Relaxed structures from a DFT study of interstitial Pd in LiTaO3 (R3c)

They can include metastable forms and reference structures, such as a clean host or a free molecule. Learned potentials proposed many of the starting structures, and made any amorphous part.

A periodic cell (Li16O48PdTa16), relaxed in r2SCAN with forces of up to 0.33 eV/Å left:
81
Lattice="5.1374 -8.8982 0 -5.1374 -8.8982 0 -5.1374 -2.9661 -9.201" pbc="T T T"
Li -5.138 -11.879 -9.149
Ta -7.689 -10.378 -8.489
Ta -2.546 -10.387 -8.511
Ta -5.175 -5.973 -8.534
Ta -5.129 -14.826 -8.435
O -4.232 -19.509 -7.527
O -4.148 -16.164 -7.491
O -6.783 -15.033 -7.514
O -4.46 -13.293 -7.515
O -6.687 -11.735 -7.519
O -1.551 -11.693 -7.549
O -4.203 -10.589 -7.52
O -7.045 -8.897 -7.465
O -1.914 -8.837 -7.542
O -4.171 -7.236 -7.46
O -4.524 -4.48 -7.468
O -1.613 -15.028 -7.445
Li -5.133 -17.806 -6.93
Li -2.546 -13.317 -6.867
Li -5.14 -8.918 -6.851
Li -2.564 -4.447 -6.892
Ta -2.59 -16.35 -6.21
Ta -5.128 -11.829 -6.197
Ta 0.053 -11.821 -6.244
Ta -2.534 -7.452 -6.2
Li -5.109 -5.97 -5.634
O -1.13 -13.182 -5.355
O -3.14 -5.883 -5.259
O -3.384 -3.13 -5.335
O -3.568 -17.664 -5.213
O -3.245 -14.829 -5.194
O -6.072 -13.209 -5.215
O -3.521 -12.075 -5.19
O -0.643 -10.35 -5.22
O -5.76 -10.312 -5.222
O -3.55 -8.737 -5.202
O -6.056 -7.619 -5.234
O -0.9 -7.646 -5.218
Li -7.665 -10.377 -4.585
Li -0.005 -5.981 -4.565
Li -2.571 -10.426 -4.543
Ta -2.653 -13.413 -3.877
Ta -0.001 -8.908 -3.886
Ta -5.127 -8.84 -3.884
Ta -2.439 -4.472 -3.922
Pd 0.167 -13.063 -3.732
O -1.469 -5.863 -2.996
O -1.871 -2.879 -2.961
O -1.637 -17.973 -2.924
O -4.274 -13.533 -2.903
O -1.979 -11.842 -2.923
O -4.146 -10.193 -2.908
O 1.022 -10.215 -2.914
O -1.631 -9.135 -2.901
O -4.471 -7.354 -2.89
O 0.668 -7.397 -2.901
O -1.749 -14.725 -2.79
O 1.459 -13.606 -2.343
Li -5.123 -11.835 -2.32
Li -2.567 -7.42 -2.276
Li 2.543 -7.463 -2.239
Li -0.034 -11.543 -1.944
Ta -0.03 -14.807 -1.629
Ta -2.607 -10.399 -1.581
Ta 2.599 -10.364 -1.612
Ta 0.002 -5.965 -1.59
O -1.013 -16.149 -0.609
O -0.617 -13.278 -0.599
O -3.592 -11.75 -0.624
O 1.556 -11.617 -0.598
O -0.948 -10.591 -0.593
O -3.223 -8.905 -0.583
O 1.935 -8.826 -0.649
O -1.019 -7.279 -0.625
O 1.615 -6.114 -0.588
O -0.711 -4.431 -0.634
O -0.912 -1.683 -0.613
O -3.573 -6.264 -0.49
Li -2.707 -4.491 -0.54
Li -0.001 -17.753 0
Li -2.529 -13.349 -0.007

A periodic cell (Li16O48PdTa16, charge +4), relaxed in r2SCAN with forces of up to 0.53 eV/Å left:
81
Lattice="5.1374 -8.8982 0 -5.1374 -8.8982 0 -5.1374 -2.9661 -9.201" pbc="T T T"
Li -5.148 -11.909 -9.09
Li 0.031 -11.891 -8.714
Ta -5.178 -14.905 -8.505
Ta -2.551 -10.455 -8.482
Ta -7.75 -10.425 -8.479
Ta -5.16 -5.985 -8.333
O -6.842 -15.112 -7.563
O -4.529 -13.369 -7.556
O -6.714 -11.752 -7.574
O -4.202 -10.688 -7.561
O -7.111 -8.878 -7.56
O -4.223 -19.566 -7.464
O -4.177 -16.214 -7.528
O -1.704 -15.042 -7.532
O -1.533 -11.765 -7.506
O -1.928 -8.91 -7.546
O -4.196 -7.354 -7.511
O -4.488 -4.464 -7.463
Li -5.188 -9.043 -7.074
Li -5.158 -17.867 -6.993
Li -7.669 -13.387 -6.903
Li -2.621 -13.342 -6.9
Ta -2.666 -16.347 -6.224
Ta -5.154 -11.96 -6.225
Ta -2.561 -7.496 -6.223
Ta -0.007 -11.891 -6.081
O -6.191 -13.255 -5.272
O -3.518 -12.153 -5.252
O -5.822 -10.377 -5.321
O -6.101 -7.623 -5.269
O -3.599 -17.692 -5.225
O -3.259 -14.84 -5.201
O -1.012 -13.246 -5.178
O -0.702 -10.375 -5.179
O -3.563 -8.825 -5.231
O -0.931 -7.669 -5.233
O -3.224 -5.972 -5.228
O -3.512 -3.207 -5.139
Li -7.695 -10.442 -4.661
Li -0.013 -14.869 -4.553
Li -2.632 -10.487 -4.649
Li -0.043 -5.946 -4.65
Ta -5.225 -8.909 -4.13
Ta -0.026 -8.92 -3.962
Ta -2.553 -13.394 -3.921
Ta -2.585 -4.594 -3.934
O -1.634 -18.101 -2.953
O 0.96 -10.29 -2.954
O -1.613 -14.709 -2.906
O 0.923 -13.666 -2.936
O -4.275 -13.504 -2.904
O -1.991 -11.835 -2.942
O -4.258 -10.308 -2.904
O -1.68 -9.1 -2.916
O -4.579 -7.506 -2.923
O 0.666 -7.409 -2.945
O -1.546 -5.846 -2.946
O -1.842 -3.017 -2.92
Li -2.53 -16.373 -2.33
Li -0.05 -12 -2.332
Li -2.652 -7.398 -2.328
Pd -0.025 -3.017 -2.01
Ta 2.4 -10.414 -1.671
Ta -2.489 -10.336 -1.655
Ta -0.022 -14.885 -1.597
Li -5.179 -8.893 -1.58
Ta 0.015 -6.122 -1.625
O -0.67 -13.355 -0.653
O -3.651 -11.773 -0.705
O 1.53 -11.765 -0.653
O -0.657 -4.394 -0.713
O -0.871 -1.718 -0.726
O -0.966 -16.306 -0.645
O -0.971 -10.628 -0.611
O -3.349 -8.925 -0.639
O 1.93 -8.93 -0.631
O -1.025 -7.304 -0.615
O -3.516 -6.218 -0.645
O 1.64 -6.22 -0.635
Li -2.625 -4.515 -0.068
Li 2.558 -4.539 -0.07

A periodic cell (Li16O48PdTa16), relaxed in r2SCAN with forces of up to 0.23 eV/Å left:
81
Lattice="5.1374 -8.8982 0 -5.1374 -8.8982 0 -5.1374 -2.9661 -9.201" pbc="T T T"
Li -2.605 -7.48 -9.194
Li -2.64 -16.382 -9.109
Li -0.043 -11.91 -8.708
Ta -5.16 -14.877 -8.536
Ta -7.713 -10.453 -8.525
Ta -2.59 -10.418 -8.517
Ta -5.177 -5.96 -8.496
O -4.488 -13.349 -7.566
O -1.929 -8.879 -7.576
O -4.23 -19.559 -7.494
O -4.156 -16.205 -7.543
O -6.786 -15.077 -7.539
O -1.678 -15.068 -7.502
O -6.724 -11.777 -7.548
O -1.579 -11.715 -7.49
O -4.22 -10.643 -7.523
O -7.123 -8.934 -7.514
O -4.136 -7.258 -7.512
O -4.529 -4.449 -7.495
Li -5.158 -8.915 -7.197
Li -2.565 -13.381 -6.935
Li -0.025 -8.954 -6.86
Li -2.618 -4.487 -6.858
Ta -2.622 -16.372 -6.214
Ta -5.142 -11.96 -6.243
Ta -2.557 -7.444 -6.225
Ta 0.012 -11.894 -6.124
O -6.148 -13.32 -5.325
O -3.497 -12.145 -5.251
O -5.836 -10.414 -5.266
O -3.561 -8.807 -5.271
O -0.923 -7.683 -5.262
O -6.075 -7.64 -5.261
O -3.482 -3.278 -5.254
O -3.589 -17.684 -5.199
O -3.235 -14.838 -5.246
O -0.975 -13.279 -5.218
O -0.663 -10.397 -5.175
O -3.202 -5.947 -5.224
Li -2.619 -1.561 -4.66
Li -2.573 -10.432 -4.58
Li -5.088 -5.977 -4.588
Li 0.029 -6.045 -4.601
Ta -5.158 -8.951 -4.096
Ta -2.508 -13.416 -3.951
Ta -2.487 -4.544 -3.886
Ta -0.045 -8.912 -3.84
O -2.28 -2.78 -3.07
O -1.581 -18.036 -2.883
O -1.543 -14.736 -2.944
O -4.075 -13.789 -2.909
O 0.961 -13.646 -2.918
O -1.963 -11.865 -2.942
O -4.155 -10.179 -2.934
O -1.701 -9.15 -2.91
O -4.54 -7.477 -2.92
O 0.614 -7.417 -2.905
O -1.634 -6 -2.94
O 0.898 -10.185 -2.812
Pd -0.335 -3.368 -2.793
Li 0.024 -11.91 -2.314
Li -2.619 -7.521 -2.302
Li 2.514 -7.434 -2.299
Ta 0.01 -14.871 -1.63
Ta -2.618 -10.475 -1.612
Ta 2.559 -10.398 -1.586
Li -5.152 -8.93 -1.562
Ta -0.087 -5.9 -1.597
O -0.658 -13.347 -0.655
O -0.971 -16.267 -0.644
O -3.59 -11.77 -0.597
O 1.584 -11.749 -0.615
O -0.965 -10.638 -0.632
O -3.351 -8.93 -0.638
O 1.889 -8.87 -0.637
O -1.052 -7.327 -0.626
O -3.523 -6.201 -0.611
O 1.58 -6.191 -0.605
O -0.936 -1.583 -0.527
O -0.739 -4.567 -0.381
Li -0.019 -8.93 -0.116

A periodic cell (Li16O48PdTa16, charge +1, atomic moments summing to 1 μB), relaxed in r2SCAN with forces of up to 0.23 eV/Å left:
81
Lattice="5.1374 -8.8982 0 -5.1374 -8.8982 0 -5.1374 -2.9661 -9.201" pbc="T T T"
Li -7.752 -7.506 -9.185
Li -0.026 -11.892 -8.692
Ta -5.144 -14.886 -8.533
Ta -7.743 -10.459 -8.506
Ta -2.59 -10.466 -8.518
Ta -5.177 -5.937 -8.481
O -4.163 -16.23 -7.561
O -6.786 -15.079 -7.551
O -4.502 -13.36 -7.554
O -6.729 -11.782 -7.556
O -7.102 -8.926 -7.556
O -1.938 -8.894 -7.578
O -4.145 -7.264 -7.556
O -4.235 -19.562 -7.489
O -1.682 -15.096 -7.545
O -1.581 -11.716 -7.468
O -4.228 -10.663 -7.545
O -4.51 -4.456 -7.467
Li -5.147 -8.936 -7.121
Li -2.574 -13.403 -6.916
Li -0.032 -8.976 -6.898
Li -2.599 -4.498 -6.909
Ta -2.546 -7.472 -6.26
Ta -2.635 -16.377 -6.24
Ta -5.155 -11.955 -6.225
Ta -0.026 -11.919 -6.101
O -3.234 -14.844 -5.281
O -5.841 -10.403 -5.276
O -3.58 -8.808 -5.309
O -6.085 -7.635 -5.287
O -3.236 -5.959 -5.253
O -3.594 -17.696 -5.225
O -6.162 -13.265 -5.245
O -1.012 -13.281 -5.214
O -3.529 -12.14 -5.226
O -0.69 -10.397 -5.179
O -0.939 -7.681 -5.244
O -3.509 -3.23 -5.216
Li 2.523 -10.469 -4.577
Li -2.605 -10.443 -4.599
Li -5.152 -5.986 -4.594
Li 0.009 -5.999 -4.578
Ta -5.168 -8.924 -4.118
Ta -2.579 -13.438 -3.921
Ta -0.013 -8.952 -3.879
Ta -2.601 -4.577 -3.946
O -4.173 -13.829 -2.988
O -4.131 -10.14 -2.976
O -2.097 -2.942 -3.026
O -1.58 -18.068 -2.903
O -1.577 -14.749 -2.932
O 0.899 -13.643 -2.949
O -1.987 -11.878 -2.933
O 0.984 -10.24 -2.9
O -1.673 -9.144 -2.912
O -4.55 -7.462 -2.94
O 0.612 -7.459 -2.892
O -1.587 -5.84 -2.924
Li 0.005 -11.921 -2.328
Li -2.606 -7.46 -2.319
Li 2.534 -7.482 -2.313
Pd -0.127 -3.012 -2.258
Ta -0.02 -14.878 -1.621
Ta -2.554 -10.43 -1.628
Ta 2.594 -10.44 -1.599
Li -5.147 -8.905 -1.562
Ta -0.033 -6.02 -1.573
O -0.664 -13.347 -0.657
O 1.9 -8.885 -0.662
O -0.971 -16.274 -0.64
O 1.582 -11.761 -0.634
O -3.602 -11.749 -0.648
O -0.941 -10.633 -0.639
O -3.348 -8.935 -0.639
O -1.044 -7.352 -0.636
O -3.521 -6.218 -0.641
O 1.613 -6.186 -0.61
O -0.723 -4.497 -0.582
O -0.987 -1.474 -0.395
Li -0.003 -8.948 -0.018
Li 2.536 -4.504 -0.007

A periodic cell (Li16O48PdTa16, charge +3, atomic moments summing to 0.9 μB), relaxed in r2SCAN with forces of up to 0.34 eV/Å left:
81
Lattice="5.1374 -8.8982 0 -5.1374 -8.8982 0 -5.1374 -2.9661 -9.201" pbc="T T T"
Li -5.162 -11.906 -9.121
Li -0.013 -11.905 -8.712
Ta -5.167 -14.899 -8.512
Ta -7.753 -10.442 -8.489
Ta -2.569 -10.448 -8.482
Ta -5.174 -5.958 -8.382
O -6.824 -15.097 -7.557
O -4.523 -13.366 -7.554
O -6.722 -11.764 -7.566
O -7.104 -8.896 -7.571
O -1.934 -8.899 -7.554
O -4.233 -19.568 -7.48
O -4.176 -16.226 -7.544
O -1.699 -15.072 -7.546
O -1.556 -11.747 -7.492
O -4.213 -10.671 -7.545
O -4.179 -7.313 -7.538
O -4.491 -4.459 -7.47
Li -5.172 -8.998 -7.083
Li -0.029 -8.977 -6.955
Li -2.605 -13.371 -6.898
Li -2.555 -4.49 -6.894
Ta -2.657 -16.369 -6.237
Ta -5.155 -11.956 -6.221
Ta -2.555 -7.479 -6.227
Ta -0.012 -11.908 -6.087
O -6.177 -13.256 -5.256
O -5.83 -10.39 -5.297
O -3.571 -8.814 -5.255
O -6.095 -7.633 -5.281
O -3.598 -17.703 -5.229
O -3.237 -14.847 -5.249
O -1.007 -13.268 -5.205
O -3.521 -12.152 -5.242
O -0.699 -10.388 -5.18
O -0.931 -7.677 -5.235
O -3.224 -5.961 -5.235
O -3.51 -3.212 -5.158
Li -2.628 -10.477 -4.631
Li -5.149 -5.976 -4.569
Li -0.009 -5.958 -4.61
Li -2.571 -1.559 -4.601
Ta -5.212 -8.909 -4.127
Ta -2.566 -13.417 -3.92
Ta -0.015 -8.947 -3.937
Ta -2.583 -4.578 -3.926
O -4.224 -13.685 -2.97
O -1.616 -18.085 -2.928
O -1.584 -14.729 -2.926
O 0.923 -13.65 -2.932
O -1.989 -11.853 -2.943
O -4.229 -10.267 -2.931
O 0.985 -10.277 -2.94
O -1.682 -9.119 -2.927
O -4.564 -7.496 -2.928
O 0.647 -7.444 -2.923
O -1.565 -5.849 -2.938
O -1.885 -2.988 -2.942
Li -2.554 -16.365 -2.324
Li -0.025 -11.969 -2.331
Li -2.636 -7.42 -2.324
Pd -0.025 -2.997 -2.076
Ta -2.503 -10.362 -1.653
Ta -0.024 -14.881 -1.604
Ta 2.46 -10.393 -1.61
Li -5.173 -8.9 -1.571
Ta 0.006 -6.102 -1.619
O -0.671 -13.352 -0.654
O -3.645 -11.766 -0.717
O -0.668 -4.399 -0.724
O -0.978 -16.29 -0.644
O 1.542 -11.758 -0.646
O -0.963 -10.629 -0.622
O -3.348 -8.932 -0.646
O 1.882 -8.891 -0.638
O -1.035 -7.32 -0.625
O -3.52 -6.222 -0.645
O 1.626 -6.201 -0.622
O -0.946 -1.599 -0.575
Li -2.608 -4.524 -0.057
Li 2.543 -4.521 -0.047

A periodic cell (Li16O48PdTa16, charge +4), relaxed in r2SCAN with forces of up to 0.36 eV/Å left:
81
Lattice="5.1374 -8.8982 0 -5.1374 -8.8982 0 -5.1374 -2.9661 -9.201" pbc="T T T"
Li -7.684 -16.268 -9.152
Li -2.622 -16.357 -9.147
Li -5.084 -11.943 -9.143
Ta -5.132 -14.863 -8.699
Ta -7.731 -10.459 -8.418
Ta -2.503 -10.394 -8.418
Ta -5.168 -5.903 -8.42
O -4.24 -19.499 -7.452
O -4.133 -16.09 -7.503
O -6.718 -15.1 -7.509
O -4.57 -13.354 -7.512
O -1.558 -11.754 -7.454
O -4.184 -10.627 -7.458
O -7.097 -8.874 -7.473
O -4.126 -7.246 -7.463
O -4.468 -4.404 -7.458
O -1.638 -15.008 -7.4
O -6.747 -11.742 -7.392
O -1.875 -8.9 -7.402
Li -7.692 -13.429 -6.989
Li -2.634 -13.345 -7
Li -5.082 -17.771 -6.942
Li -5.143 -8.91 -6.833
Li -5.179 -14.796 -6.287
Ta -2.557 -16.403 -6.202
Ta 0.003 -11.889 -6.19
Ta -5.075 -11.837 -6.201
Ta -2.633 -7.414 -6.203
O -3.618 -17.644 -5.197
O -0.97 -13.243 -5.166
O -3.48 -12.139 -5.188
O -5.766 -10.37 -5.184
O -0.68 -10.361 -5.17
O -3.564 -8.735 -5.182
O -6.085 -7.652 -5.182
O -3.163 -5.874 -5.194
O -3.477 -3.163 -5.163
O -3.396 -14.846 -5.135
O -5.999 -13.358 -5.133
O -0.864 -7.464 -5.134
Li -2.626 -10.397 -4.566
Li -7.673 -10.348 -4.573
Li -5.102 -6.013 -4.577
Pd 0.01 -5.964 -4.071
Ta -2.434 -13.344 -3.891
Ta -0.041 -9.046 -3.886
Ta -5.135 -8.922 -3.872
Ta -2.651 -4.373 -3.882
O -1.645 -18.021 -2.888
O -1.56 -14.707 -2.893
O 0.956 -13.585 -2.865
O -1.941 -11.854 -2.875
O -4.127 -10.242 -2.894
O 1.005 -10.223 -2.876
O -1.66 -9.117 -2.894
O -4.49 -7.383 -2.903
O -1.896 -2.929 -2.903
O -4.23 -13.607 -2.842
O 0.644 -7.364 -2.843
O -1.527 -5.802 -2.837
Li -2.534 -16.332 -2.273
Li -0.002 -11.883 -2.328
Li -2.585 -7.461 -2.29
Li -0.003 -2.967 -2.291
Ta 0.026 -14.917 -1.56
Ta -2.627 -10.393 -1.556
Ta 2.616 -10.354 -1.56
Ta 0.002 -5.962 -1.278
O -0.663 -13.337 -0.655
O -0.996 -16.186 -0.559
O -3.601 -11.721 -0.581
O 1.594 -11.736 -0.648
O -0.924 -10.587 -0.649
O -3.22 -8.871 -0.558
O 1.95 -8.852 -0.577
O -3.478 -6.192 -0.577
O -0.916 -1.707 -0.554
O -0.954 -7.336 -0.466
O 1.676 -6.103 -0.473
O -0.703 -4.437 -0.471
Li 0.005 -0.023 -0.004

A periodic cell (Li16O48PdTa16, charge +4), relaxed in r2SCAN with forces of up to 0.13 eV/Å left:
81
Lattice="5.1374 -8.8982 0 -5.1374 -8.8982 0 -5.1374 -2.9661 -9.201" pbc="T T T"
Li -7.678 -16.286 -9.178
Li -2.629 -16.323 -9.173
Li -5.127 -11.932 -9.185
Ta -7.644 -10.374 -8.534
Ta -2.642 -10.345 -8.528
Ta -5.161 -6.033 -8.535
Ta -5.153 -14.849 -8.347
O -4.257 -19.406 -7.573
O -1.645 -11.791 -7.568
O -4.404 -4.448 -7.565
O -1.605 -15.043 -7.477
O -6.751 -11.685 -7.474
O -4.246 -10.602 -7.513
O -7.057 -8.851 -7.519
O -1.947 -8.913 -7.48
O -4.138 -7.292 -7.512
O -4.124 -16.16 -7.44
O -6.803 -15.075 -7.442
O -4.523 -13.301 -7.443
Li -2.646 -13.428 -6.987
Li -5.156 -17.727 -6.936
Li -7.635 -13.396 -6.925
Li -5.15 -8.914 -6.832
Ta -0.007 -11.883 -6.643
Ta -2.527 -16.389 -6.176
Ta -5.133 -11.811 -6.174
Ta -2.652 -7.452 -6.17
O -3.571 -17.649 -5.173
O -3.175 -14.777 -5.223
O -6.199 -13.176 -5.217
O -0.91 -13.145 -5.166
O -3.526 -12.077 -5.157
O -0.663 -10.467 -5.168
O -5.797 -10.325 -5.191
O -3.596 -8.772 -5.188
O -0.936 -7.686 -5.213
O -6.051 -7.643 -5.186
O -3.227 -5.912 -5.173
O -3.602 -3.122 -5.166
Li -5.144 -14.841 -4.772
Li -7.676 -10.358 -4.561
Li -2.634 -10.384 -4.562
Li -5.137 -6.007 -4.566
Pd -0.015 -11.876 -3.953
Ta -2.678 -13.444 -3.9
Ta -0.029 -8.793 -3.89
Ta -2.468 -4.509 -3.888
Ta -5.149 -8.916 -3.846
O -1.661 -18.055 -2.886
O -1.586 -14.651 -2.892
O -4.258 -13.552 -2.893
O 0.854 -13.416 -2.929
O -1.788 -11.851 -2.946
O 0.899 -10.359 -2.934
O -4.109 -10.22 -2.884
O -1.62 -9.127 -2.89
O -4.529 -7.355 -2.896
O 0.677 -7.37 -2.892
O -1.585 -5.828 -2.888
O -1.955 -2.957 -2.896
Li -5.134 -11.83 -2.302
Li -2.628 -7.451 -2.294
Li 2.599 -7.463 -2.294
Li 0.037 -11.902 -1.67
Ta -2.545 -10.387 -1.552
Ta -0.011 -5.952 -1.572
Ta -0.043 -14.841 -1.55
Ta 2.565 -10.43 -1.545
O 1.9 -8.862 -0.651
O -1.035 -16.159 -0.618
O -3.577 -11.738 -0.649
O -3.193 -8.866 -0.613
O -0.982 -7.288 -0.599
O -3.491 -6.15 -0.649
O 1.631 -6.121 -0.594
O -0.681 -4.439 -0.602
O -0.934 -1.726 -0.605
O -0.619 -13.316 -0.538
O 1.549 -11.697 -0.53
O -0.939 -10.635 -0.54
Li -5.141 -8.914 -0.549

A periodic cell (Li16O48PdTa16), relaxed in r2SCAN with forces of up to 0.23 eV/Å left:
81
Lattice="5.1374 -8.8982 0 -5.1374 -8.8982 0 -5.1374 -2.9661 -9.201" pbc="T T T"
Li -0.003 -11.858 -9.172
Li -2.602 -7.401 -9.183
Li -5.172 -11.881 -9.147
Ta -5.173 -14.868 -8.457
Ta -7.698 -10.43 -8.46
Ta -2.583 -10.321 -8.487
Ta -5.13 -5.878 -8.421
Li -2.694 -13.153 -8.185
O -1.777 -15.316 -7.798
O -1.519 -11.618 -7.561
O -4.306 -4.267 -7.645
O -4.206 -19.426 -7.496
O -6.811 -15.024 -7.477
O -4.486 -13.317 -7.522
O -6.67 -11.727 -7.505
O -4.19 -10.594 -7.473
O -1.952 -8.8 -7.512
O -4.173 -7.228 -7.454
O -4.224 -16.189 -7.423
O -7.045 -8.969 -7.416
Li -7.651 -13.316 -6.885
Li -5.149 -8.914 -6.816
Li -0.08 -8.946 -6.829
Pd -1.542 -14.05 -6.286
Ta -2.637 -16.46 -6.185
Ta -5.083 -11.907 -6.15
Ta 0.056 -11.864 -6.222
Ta -2.591 -7.411 -6.15
O -0.632 -10.283 -5.272
O -3.582 -17.73 -5.166
O -6.117 -13.223 -5.202
O -5.757 -10.382 -5.183
O -3.575 -8.747 -5.18
O -6.095 -7.708 -5.196
O -0.949 -7.616 -5.176
O -3.24 -5.887 -5.172
O -3.428 -3.174 -5.233
O -3.252 -14.931 -5.05
O -3.486 -12.079 -5.132
O -0.84 -12.878 -4.814
Li -7.672 -10.421 -4.665
Li -2.531 -10.415 -4.562
Li -0.019 -5.963 -4.51
Li -5.083 -6.019 -4.381
Ta -5.145 -8.926 -3.871
Ta -0.051 -8.927 -3.874
Ta -2.568 -4.454 -3.887
Ta -2.609 -13.373 -3.81
O -1.675 -17.992 -2.893
O -1.536 -14.666 -2.88
O -4.248 -13.56 -2.873
O 0.964 -13.558 -2.862
O 0.945 -10.261 -2.881
O -1.685 -9.145 -2.912
O -4.502 -7.367 -2.909
O 0.623 -7.408 -2.901
O -1.569 -5.781 -2.902
O -1.91 -2.927 -2.892
O -2.01 -11.837 -2.785
O -4.19 -10.229 -2.85
Li -2.573 -16.269 -2.308
Li -0.07 -11.902 -2.27
Li -2.578 -7.442 -2.248
Li 0.003 -3.01 -2.181
Ta 2.534 -10.388 -1.662
Ta -0.024 -5.946 -1.567
Ta 0.031 -14.845 -1.538
Ta -2.6 -10.391 -1.539
O -0.999 -16.148 -0.611
O -0.648 -13.301 -0.595
O -3.616 -11.7 -0.569
O 1.551 -11.667 -0.566
O -0.966 -10.593 -0.554
O -3.237 -8.808 -0.636
O -1.003 -7.273 -0.592
O -3.465 -6.112 -0.578
O 1.657 -6.145 -0.631
O -0.582 -4.397 -0.637
O 1.927 -8.908 -0.531
O -1.022 -1.681 -0.517
Li -2.518 -4.403 -0.147

A periodic cell (Li16O48PdTa16), relaxed in r2SCAN with forces of up to 0.23 eV/Å left:
81
Lattice="5.1374 -8.8982 0 -5.1374 -8.8982 0 -5.1374 -2.9661 -9.201" pbc="T T T"
Li -5.179 -11.849 -9.157
Li -5.16 -3.017 -9.196
Li -2.626 -16.309 -9.138
Ta -5.161 -14.742 -8.471
Ta -2.649 -10.489 -8.524
Ta -7.724 -10.401 -8.479
Ta -5.106 -5.994 -8.482
Pd -6.254 -17.344 -8.315
O -4.342 -10.65 -7.583
O -4.225 -19.528 -7.506
O -4.129 -16.103 -7.517
O -1.619 -15.066 -7.496
O -4.448 -13.281 -7.494
O -1.567 -11.785 -7.548
O -6.744 -11.729 -7.491
O -7.099 -8.873 -7.495
O -4.135 -7.294 -7.479
O -4.476 -4.447 -7.522
O -6.747 -14.866 -7.373
Li -2.557 -13.393 -6.932
O -2.236 -9.308 -6.942
Li -5.145 -8.92 -6.875
Li -2.607 -4.41 -6.835
Li 0.279 -9.079 -6.529
Ta -2.573 -16.299 -6.172
Ta -5.168 -11.87 -6.186
Ta -0.011 -11.931 -6.214
Ta -2.543 -7.417 -6.221
O -3.573 -17.64 -5.193
O -3.251 -14.768 -5.215
O -6.114 -13.193 -5.181
O -1.013 -13.228 -5.214
O -3.494 -12.017 -5.214
O -0.568 -10.392 -5.195
O -5.803 -10.331 -5.216
Li -2.539 -10.253 -5.153
O -0.931 -7.676 -5.18
O -6.114 -7.604 -5.161
O -3.213 -5.907 -5.194
O -3.485 -3.22 -5.237
O -3.657 -8.632 -5.096
Li -5.105 -5.971 -4.604
Li -0.027 -5.984 -4.602
Li 2.544 -10.391 -4.539
Ta -2.595 -13.317 -3.931
Ta -5.15 -8.939 -3.88
Ta -2.588 -4.483 -3.904
Ta -0.015 -8.932 -3.827
O -1.691 -18.027 -2.912
O -1.628 -14.623 -2.855
O -4.187 -13.553 -2.85
O 0.915 -13.598 -2.941
O 0.986 -10.268 -2.904
O -4.188 -10.233 -2.855
O -1.659 -9.112 -2.883
O -4.507 -7.375 -2.908
O 0.643 -7.39 -2.912
O -1.569 -5.807 -2.925
O -1.938 -2.953 -2.91
O -1.937 -11.88 -2.835
Li 0.017 -11.91 -2.259
Li -2.587 -7.433 -2.311
Li 2.563 -7.439 -2.291
Li -0.022 -2.977 -2.246
Ta 0.008 -14.919 -1.645
Ta -2.596 -10.374 -1.601
Ta 2.584 -10.423 -1.587
Ta -0.058 -5.973 -1.591
Li -2.625 -13.379 -1.051
O -1.039 -16.294 -0.734
O -0.576 -13.217 -0.748
O -3.58 -11.736 -0.633
O 1.566 -11.699 -0.592
O -0.954 -10.554 -0.579
O -3.245 -8.866 -0.606
O 1.86 -8.921 -0.601
O -1.048 -7.288 -0.617
O -3.519 -6.151 -0.601
O 1.597 -6.217 -0.636
O -0.66 -4.444 -0.598
O -0.924 -1.736 -0.605

A periodic cell (Li16O48PdTa16, charge +1, atomic moments summing to 1 μB), relaxed in r2SCAN with forces of up to 0.23 eV/Å left:
81
Lattice="5.1374 -8.8982 0 -5.1374 -8.8982 0 -5.1374 -2.9661 -9.201" pbc="T T T"
Li -2.6 -16.374 -9.169
Li -0.042 -11.907 -8.714
Ta -5.163 -14.883 -8.527
Ta -7.742 -10.459 -8.498
Ta -2.577 -10.436 -8.49
Ta -5.16 -5.953 -8.523
O -1.671 -15.108 -7.566
O -1.927 -8.887 -7.555
O -4.241 -19.553 -7.493
O -4.165 -16.208 -7.541
O -6.802 -15.071 -7.536
O -4.508 -13.355 -7.544
O -6.728 -11.774 -7.537
O -1.583 -11.74 -7.48
O -4.214 -10.643 -7.503
O -7.1 -8.924 -7.545
O -4.158 -7.281 -7.549
O -4.537 -4.445 -7.511
Li -5.161 -8.931 -7.107
Li -2.572 -13.418 -6.94
Li -0.02 -8.944 -6.868
Li -2.619 -4.484 -6.897
Ta -2.62 -16.371 -6.23
Ta -5.135 -11.948 -6.234
Ta -2.569 -7.45 -6.243
Ta -0.006 -11.908 -6.118
O -3.212 -14.829 -5.261
O -3.577 -8.8 -5.28
O -0.948 -7.666 -5.252
O -6.079 -7.649 -5.268
O -3.492 -3.259 -5.254
O -3.601 -17.678 -5.224
O -6.134 -13.266 -5.226
O -0.969 -13.288 -5.215
O -3.511 -12.14 -5.214
O -5.843 -10.418 -5.25
O -0.673 -10.392 -5.18
O -3.229 -5.937 -5.233
Li 2.509 -10.454 -4.617
Li -2.59 -10.426 -4.574
Li -5.13 -6.005 -4.582
Li 0.031 -6.03 -4.619
Ta -5.163 -8.945 -4.085
Ta -2.5 -13.419 -3.93
Ta -0.054 -8.926 -3.871
Ta -2.57 -4.564 -3.91
O -2.266 -2.818 -3.038
O -1.593 -18.044 -2.886
O -1.535 -14.752 -2.941
O -4.045 -13.772 -2.867
O 0.926 -13.65 -2.917
O -1.943 -11.857 -2.943
O -4.149 -10.183 -2.94
O -1.696 -9.126 -2.917
O -4.543 -7.483 -2.911
O 0.625 -7.407 -2.928
O -1.607 -5.905 -2.917
O 0.913 -10.18 -2.844
Pd -0.308 -3.355 -2.77
Li 0.016 -11.901 -2.293
Li -2.626 -7.49 -2.31
Li 2.547 -7.451 -2.335
Ta -0.002 -14.885 -1.607
Ta -2.597 -10.461 -1.613
Ta 2.532 -10.379 -1.575
Li -5.147 -8.952 -1.562
Ta -0.028 -6.038 -1.568
O -0.695 -4.452 -0.653
O -0.973 -16.281 -0.625
O -0.664 -13.36 -0.638
O -3.564 -11.746 -0.592
O 1.565 -11.741 -0.615
O -0.953 -10.638 -0.634
O -3.335 -8.919 -0.637
O 1.867 -8.864 -0.621
O -1.021 -7.347 -0.601
O -3.506 -6.209 -0.626
O 1.607 -6.198 -0.58
O -0.944 -1.578 -0.556
Li -0.029 -8.967 -0.028
Li 2.533 -4.502 -0.011
